Simulation summary

InLaSc in P4/nmm, Cd_In defect, 1/8 substitution / DFT (LDA) / average DOS within approximately ±0.4 eV of the Fermi level: 1.232 states/eV per atom
As₂Ni₄Yb(001) slab in P4₂/mnm, film 5.5 angstroms in thickness / DFT-HSE06 / average DOS within approximately ±0.2 eV of the Fermi level: 0.652 states/eV per atom
GdIr₄LuTi₄ in Cmmm / DFT-PBEsol / volume: 18.7 A^3/atom
O₆Ta₂Zn in Imm2 / r2SCAN+rVV10 / electron band mass: 0.78 m0
double perovskite La₂LiMoO₆ / DFT-HSE06 / unit cell dimension a: 5.590 Å / b: 5.696 Å / unit-cell parameter c: 9.655 Å; vs experimental value: a = 5.594, b = 5.692 Å (299.7 K, neutron powder diffraction, on the paper's own axes)
AsCuSe(100) slab in Pnma, film 5.8 angstroms in thickness / DFT-PBEsol / average DOS within approximately ±0.2 eV of the Fermi level: 0.089 states/eV per atom
Co₇Pt in Fm3̄m, Pd_Pt defect, 1/4 substitution / PBEsol+DMFT / largest persistent d-electron local moment in the paramagnet: 1.082 μB / largest equal-time local magnetic moment of any d shell: 1.724 μB
AlC₃Ti₂W₂ in P6̄m2 / r2SCAN+SOC (remark: doubtful: it includes the strain energy of another functional's geometry) / formation energy: -0.43 eV per atom
GaAl2As2Sb in Imm2, (010) surface, 18.5 Å film / DFT-HSE06 / average distance from each atom to its closest neighbor: 2.488 Å / slab thickness d between the centres of the outermost atoms: 17.00 Å / minimum distance between any two atoms: 2.445 Å
MoO₈Sr₂W in I4̄m2 / MS0 / theoretical E_gap: 4.46 eV
GaInS₃ in Cc / DFT-r2SCAN / strong-absorption onset (α = 10 μm⁻¹): 3.385 eV / optical reflectance for 589 nm light: 19.87 % / index of refraction at 589 nm: 2.607 / extinction coefficient at 589 nm: 0.055 / index of refraction at 193 nm: 2.432 / extinction coefficient at 193 nm: 1.697
AlB2-type B₂W / MS2 / average DOS within approximately ±0.4 eV of the Fermi level: 0.454 states/eV per atom
Al₄CoNi₂(100) slab in C2/m, film 8.8 angstroms in thickness / DFT-r2SCAN / surface energy σ: 1.66 J/m²
MgO₃Zn₂(112̄0) slab in P3̄m1, film 9.0 angstroms in thickness / OFR2 / VBM depth below vacuum: 4.91 eV
BiCuSr in P4/nmm / DFT-r2SCAN / average DOS within approximately ±0.4 eV of the Fermi level: 0.123 states/eV per atom
Cd₂HgSSe₂ in P3m1, Sb_Se defect (next to 1 Cd and 3 Hg), 1/8 substitution / optB88-vdW (remark: doubtful: it includes the strain energy of another functional's geometry) / substitutional energy: 1.25 eV